* Rb2Cd8AsP5 (P2/m): SevenNet-l3i5 (machine-learned potential) ΔE_f -0.21 eV atom⁻¹
* GaAl₅As₄Sb₂ (P1, triclinic), substitutional Si impurity at the Al site (site 3 of 5), 1 in 10: SevenNet-0 (machine-learned potential) substitution energy E_sub 1.12 eV
* Ce₂ZrS₆ (P3̄m1, trigonal), neutral Ce on the Zr site, 36-atom cell: PBEsol0 computed largest spacing between adjacent energy levels near the Fermi level 1.961 eV, computed HOMO-LUMO gap 1.961 eV
* ordered GeS₀.₅Se₀.₅ (P2₁/m, monoclinic), isolated sheet, 3 layers: rev-vdW-DF2 conduction band minimum below the vacuum level 3.78 eV
* MoRu3 (P63/mmc), (0001) surface, 10.7 Å film: PBEsol (remark: doubtful: it includes the strain energy of another functional's geometry) specific surface energy 2.77 J/m²
* Si₃H (P3̄m1, trigonal), isolated sheet, 2 layers: LDA ionisation energy 4.73 eV
* FeRu (P4/mmm, tetragonal), (110)-oriented surface, 5.4 Å film: RPBE (remark: doubtful: it includes the strain energy of another functional's geometry) specific surface energy 2.78 J/m²
* ordered As₂S₁.₅Se₁.₅, neutral As on the S site (site 2 of 3) in a sheet, 30-atom cell: PBE+D3(BJ) (remark: doubtful) vacuum work function 5.15 eV
* carbon dioxide (CO₂) (P3₁21, trigonal): r2SCAN computed direct band gap 7.117 eV
* tungsten (W) (Im3̄m, cubic), (111)-oriented surface, 14.6 Å film: EAM (force field) specific surface energy 2.96 J/m² [measured: W (Im-3m): mean surface energy = 2.9 J/m²]
* TiMo₂Si₆ (C222, orthorhombic), (001)-oriented surface, 6.5 Å film: PBE (remark: doubtful: it includes the strain energy of another functional's geometry) specific surface energy 2.14 J/m²
* W₃GeSi₅ (Fmm2, orthorhombic), substitutional Mo impurity at the W site (next to 1 Ge and 9 Si), 1 in 9: r2SCAN lattice constant a 4.569 angstrom, unit cell dimension b 13.71 angstrom, c 7.865 angstrom, ⟨d_NN⟩ (dopant site, 10-fold coordination) 2.625 angstrom, change in average atomic volume -0.027 %
* Fe₅NiC₂ (C2, monoclinic): PBEsol Ni–neighbour distance averaged over the 2 closest atoms 1.885 angstrom, Fe–neighbour distance averaged over the 2 closest atoms 1.877 angstrom
* CaNiPI (R3m, rhombohedral), isolated sheet, 1 layer: LDA (remark: doubtful) vacuum work function 5.61 eV
* Sr2Ca2Al6O13 (Fmm2): PW91 (remark: doubtful: it includes the strain energy of another functional's geometry) mixing energy relative to Ca₄Al₆O₁₃ and Sr₄Al₆O₁₃ in the I4̄3m structure 3.701 meV per atom
* LaZnPO (P4/nmm), neutral Zn vacancy, under -2.4% of biaxial strain in the (001) plane (on the ordered crystal's own axes), 32-atom cell: PBE M_tot per cell 0.026 Bohr magnetons, largest on-site spin moment 0.002 Bohr magnetons
* vanadium tetrafluoride (VF₄) (P2₁/c, monoclinic), isolated sheet, 2 layers: LDA ionisation energy 7.68 eV
* niobium dioxide (NbO₂) (P6₃/mmc, hexagonal): LDA density of electronic states g(E) within roughly 0.2 eV on either side of the Fermi level 0.725 states/eV per atom
* BiTaS₄ (Cm, monoclinic), isolated sheet, 3 layers: r2SCAN (remark: doubtful: the cells may differ in a second way, such as a distortion that only some of them made, so their differences needn't come from the stated change) density of electronic states g(E) within roughly 0.2 eV on either side of the Fermi level 0.240 states/eV per atom
* wolframite-type nickel tungstate: PBEsol+U (remark: not the ground state) largest on-site spin moment 1.695 Bohr magnetons [measured: ordered moment = 2.25 μB (single crystal, for Ni, single-crystal neutron diffraction)]
* ordered ScGa₀.₅Al₀.₅S₃ (R3, rhombohedral), neutral Sc vacancy defect (site 2 of 2), 30-atom cell: PBEsol (remark: doubtful: the moment doesn't fit the electron count, so bands are partly filled on this k-mesh) M_tot per cell 1.881 Bohr magnetons, largest on-site spin moment 0.189 Bohr magnetons
* TiNbSi₄ (F222, orthorhombic), (110)-oriented surface, 6.2 Å film: PBEsol density of electronic states g(E) within roughly 0.2 eV on either side of the Fermi level 0.657 states/eV per atom
* Gd₂LuScO₆ (P2₁/c, monoclinic): HSE06 computed energy band gap 6.27 eV
* ordered Ta₀.₂₅Nb₀.₇₅N (Imm2, orthorhombic), (100)-oriented surface, 5.9 Å film: PBEsol mean NN distance 2.060 angstrom, film thickness measured between the outermost atomic centers 4.375 angstrom, smallest interatomic separation 1.991 angstrom
* ordered Cs₀.₂₅K₀.₇₅Cl (Pm3̄m, cubic): PBE lattice constant a 6.592 angstrom
* Cd₂ZnTe₃ (P3m1, trigonal), (112̄0)-oriented surface, 9.1 Å film: HSE06@PBE computed energy band gap 2.12 eV
* SnPtS₄ (P3̄m1, trigonal), substitutional As impurity at the S site (next to 3 Pt), 1 in 16: PET-OMat-S+D3(BJ) (machine-learned potential) substitution energy E_sub 0.82 eV
* Pt₆GeSi₂ (P6̄, hexagonal): LDA (remark: doubtful: it includes the strain energy of another functional's geometry) ΔE_f -0.55 eV atom⁻¹
* VW₂Si₄Ge₂ (Cm, monoclinic): PBEsol density of electronic states g(E) within roughly 0.4 eV on either side of the Fermi level 0.294 states/eV per atom, mixing energy relative to VW₂Si₆ and VW₂Ge₆ in the C2/m structure 24.68 meV per atom
* ZrTa₂ (I4/mmm, tetragonal), (100)-oriented surface, 8.4 Å film: PET-MAD-S 1.6 (machine-learned potential) specific surface energy 2.27 J/m²
* monoclinic HfO2 (P21/c): PBE0@PBE computed energy band gap 6.59 eV [measured: band gap = 5.7 eV (monoclinic)]
* MoFePtNi (P4mm, tetragonal): PBE speed of sound (longitudinal, polycrystalline) 5.384 km/s, polycrystalline transverse sound velocity 2.951 km/s, elastic Debye temperature θ_D 410.8 K